Simulation summary

LDA run on cubic spinel germanium nitride finished: calculated direct gap Eg,dir = 2.154 eV
r2SCAN run on Ge1 N8 Si3 Sn1 Zr1 (space group R3m, rhombohedral), +2.4% uniaxial deformation along [0001], cell otherwise fixed finished: calculated direct gap Eg,dir = 1.139 eV
HSEsol run on Ag1 Bi1 O2 (space group R-3m, rhombohedral) finished: calculated direct gap Eg,dir = 3.058 eV
HSE06 run on ordered ZnS0.5Se0.5 (space group P3m1, trigonal) finished: calculated direct gap Eg,dir = 2.542 eV
mBJ run on Mg1 O3 Zn2 (space group Cm, monoclinic), +3.6% biaxial strain in (100), no Poisson relaxation finished: calculated direct gap Eg,dir = 3.129 eV [measured: Mg1 O3 Zn2 (alloy, P63mc): band gap = 3.99 eV (film, optical transmission)]
GW (G₀W₀@PBEsol) run on zincblende cadmium selenide finished: calculated direct gap Eg,dir = 1.208 eV [measured: band gap = 1.7 eV (zincblende, 300 K)]
HSE06@PBE run on Cd3 S5 Se1 Zn3 (space group P3m1, trigonal), uniaxial strain ε = +1% along [11-20] finished: calculated direct gap Eg,dir = 2.189 eV
GW (G₀W₀@PBEsol) run on alumina (Al2O3) (space group R-3, rhombohedral) finished: calculated direct gap Eg,dir = 8.511 eV [measured: Al2O3 (α, corundum, R-3c): band gap = 8.75 eV]
HSE06@PBE run on orthorhombic dicalcium silicide, uniaxial strain ε = -1% along [010] finished: calculated direct gap Eg,dir = 0.751 eV [measured: unstrained Ca2Si (Pnma): band gap = 0.9 eV (298 K, from conductivity slope or optical absorption edge, not stated which)]
HSE06@PBE run on BN (space group P-6m2), -2.4% biaxial strain in the (0001) plane finished: calculated direct gap Eg,dir = 6.039 eV [measured: BN (hexagonal layered, P63/mmc): smallest direct gap = 6.36 eV (film, 300 K, photocurrent excitation spectroscopy)]
revTPSS run on niobium pentoxide (Nb2O5) (space group Pbam, orthorhombic), +1% uniaxial deformation along [010], cell otherwise fixed finished: calculated direct gap Eg,dir = 2.777 eV [measured: unstrained Nb2O5 (orthorhombic T-phase, Pbam): band gap = 3.42 eV (powder, UV-vis spectroscopy)]
HSE03 run on ordered Sn0.5Ge0.5Sb2Te4, 2D sheet, +2% uniaxial strain along the shortest lattice vector finished: calculated direct gap Eg,dir = 0.946 eV